Experiment gives MnI2 (P-3m1) an ordered moment of 4.6 μB (CdI2 type, for Mn, helimagnetic phase). With HSEsol, we obtain for CdI2-type manganese(II) iodide a spin moment at the Mn site of 4.59 μB.
With HSEsol, we obtain for Mn2Al3Si3O11(OH)3 (space group P21/m) a spin moment at the Mn site of 4.25 μB.
In the lab, MnNi (CuAu (L1_0) type, P4/mmm) shows an ordered moment of 4 μB (for Mn, 77 K, neutron diffraction). Calculations on the Mn-Ni compound MnNi (space group P4/mmm, #123) with DFT (LDA) yield a spin moment at the Mn site of 2.45 μB and a spin moment at the Ni site of 0.00 μB.
In experiments on Bi2MnTe4 (R-3m), the ordered moment is 4.04 μB (for Mn, 10 K, neutron powder diffraction). With rev-vdW-DF2, we obtain for Bi2MnTe4 (space group R-3m) a spin moment at the Mn site of 4.21 μB.
Experimentally, Mn2SiO4 (Pnma) has an ordered moment of 5 μB (orthorhombic, for Mn, 4.2 K). Calculations on tephroite (manganese orthosilicate) with rVV10 yield a spin moment at the Mn site of 3.96 μB.
Experimentally, MnPt (P4/mmm) has an ordered moment of 4.3 μB (for Mn, neutron diffraction). With r²SCANh, we obtain for L10 platinum manganese a spin moment at the Mn site of 4.23 μB.
Experimentally, MnPS3 (C2/m) has an ordered moment of 4.43 μB (for Mn, by neutron diffraction). Calculations on MnPS3 (space group C2/m) with BLYP (remark: it relaxed far from the starting structure) yield a spin moment at the Mn site of 4.24 μB.
When HoMnO3 (P63cm) is measured, the ordered moment is 3.5 μB (hexagonal, for Mn, 4.2 K). Calculations on HoMnO3 (space group P63cm) with r²SCAN+U (remark: 4f moments left out) yield a spin moment at the Mn site of 3.27 μB.